formula & space group & system & method & remark & result & expt. \\
\hline
FrK2As & Fm-3m & (110) surface, 8.8 Å film & hybrid DFT (HSE06) & - & E$_{vac}$ − E$_{CBM}$ 2.4 eV & - \\
InGa$_6$P$_3$As$_4$ & P1 & - & GW (G₀W₀@HSE06) & - & theoretical widest band gap in the vicinity of the Fermi level 1.605 eV; theoretical E$_{gap}$ (HOMO-LUMO) 1.605 eV & - \\
Sr$_3$ScFe$_2$O$_9$ & P-3m1 & La$_\text{Sr}$ center (site 2 of 2), 1/9 substitution & DFT-PBEsol & doubtful: the cell isn't fully relaxed & average DOS within approximately ±0.4 eV of the Fermi level 0.286 states/eV per atom; spin polarisation of the electronic states near the Fermi level -66.06 %; net magnetic moment of the simulation cell (spin only) 14.04 Bohr magnetons; maximum site-projected spin moment 1.828 Bohr magnetons & - \\
Cr$_2$Rh$_3$Pt$_4$ & C2/m & - & SevenNet-0 (machine-learned potential) & not the ground state & B$_0$ 223 GPa & - \\
ScPdAuAg & I-4m2 & (100) surface, 6.0 Å film & DFT-PBEsol & - & average DOS within approximately ±0.2 eV of the Fermi level 0.831 states/eV per atom & - \\
Ba$_4$PbSn$_3$O$_{12}$ & Im-3m & Ge$_\text{Sn}$ center, 1/6 substitution & hybrid DFT (HSE06) & - & theoretical E$_{gap}$ (HOMO-LUMO) 1.301 eV & - \\
BaAgI$_3$ & C2/m & (001) surface, 15.2 Å thick film & DFT (r2SCAN) & - & ionisation energy 5.5 eV & - \\
RhCo$_2$ & Fd-3m & Pd$_\text{Rh}$ center, 1/8 substitution & hybrid DFT (HSE06) & - & average DOS within approximately ±0.4 eV of the Fermi level 0.408 states/eV per atom; spin polarisation of the electronic states near the Fermi level -46.79 %; net magnetic moment of the simulation cell (spin only) 37.98 Bohr magnetons; maximum site-projected spin moment 2.217 Bohr magnetons & - \\
La2PdGa10 & I4/mmm & - & DFT (r2SCAN) & - & formation energy -0.6 eV/atom & - \\
Ni3V2O8 & Cmce & Al substituting for V, 1 in 4 & BLYP & - & theoretical E$_{gap}$ (HOMO-LUMO) 0.000 eV & - \\
Ga$_5$AlN$_5$As & Cm & - & r²SCAN-L & - & average DOS within approximately ±0.4 eV of the Fermi level 0.039 states/eV per atom & - \\
NbMoCr$_2$C$_2$ & P4mm & - & DFT-PBEsol & - & elastic stiffness coefficient c$_{33}$ 514.3 GPa; elastic stiffness coefficient c$_{44}$ 133.9 GPa; Hill-averaged Poisson ratio 0.265; v$_L$ (polycrystal) 7.949 km s⁻¹; transverse elastic wave velocity in the polycrystal 4.494 km s⁻¹; Θ$_D$ (elastic) 668.9 K & - \\
NpNi$_2$Ge$_2$ & I4/mmm & (100) surface, 8.0 Å thick film & MACE-MPA-0 (machine-learned potential) & not the ground state & surface energy 1.4 J m-2 & - \\
TiCr2 & Fd-3m & Na substituting for Cr, 1 in 16 & DFT (r2SCAN) & - & average DOS within approximately ±0.4 eV of the Fermi level 0.881 states/eV per atom & - \\
PuRh$_3$ & Pm-3m & (111) surface, 4.5 Å thick film & DFT (LDA) & - & surface energy 2.2 J m-2 & - \\
NiSb$_2$ & Pa-3 & (001) surface, 6.2 Å thick film & DFT (r2SCAN) & - & average DOS within approximately ±0.2 eV of the Fermi level 0.293 states/eV per atom & - \\
SrMg$_2$Ag & Cmcm & (001) surface, 4.2 Å thick film & DFT-PBEsol & - & average DOS within approximately ±0.2 eV of the Fermi level 0.706 states/eV per atom & - \\
InGa$_2$BAs$_4$ & Cm & (010) surface, 5.9 Å thick film & MACE-MPA-0 (machine-learned potential) & - & surface energy 0.4 J m-2 & - \\
MgAg2Cu & I-4m2 & - & EAM (force field) & - & B$_0$ 100 GPa & - \\
NdPt & Cmcm & - & r²SCAN+SOC & - & average DOS within approximately ±0.2 eV of the Fermi level 0.874 states/eV per atom; maximum site-projected spin moment 2.806 Bohr magnetons; maximum absolute m$_{orb}$ over all atomic sites 0.606 Bohr magnetons & ordered moment = 2.34 μB (for Nd, give or take 0.2, at 4.2 K, by neutron diffraction, on a polycrystal) \\
Ti$_4$WIn$_3$ & P4/mmm & neutral In$_\text{W}$ center, 32 atoms per supercell, pure elements as reference & DFT-PBEsol & - & E$_{form}$ 0.3 eV & - \\
TiV$_2$Mo & Fm-3m & (110) surface, 4.3 Å thick film & HSEsol & - & average DOS within approximately ±0.2 eV of the Fermi level 1.012 states/eV per atom & - \\
LaOAt & P4/nmm & two-dimensional (2D) nanosheet, 1 layer thick & HSE06+D3 & - & mean nearest-neighbor separation 2.780 Å; thickness between the outermost atoms 6.399 Å; cell parameter a 4.156 Å & - \\
LuBi2O4I & P4/mmm & Yb substituting for Lu, 1 in 4 & LAK & 4f levels left out & theoretical widest band gap in the vicinity of the Fermi level 2.253 eV; theoretical E$_{gap}$ (HOMO-LUMO) 0.000 eV & - \\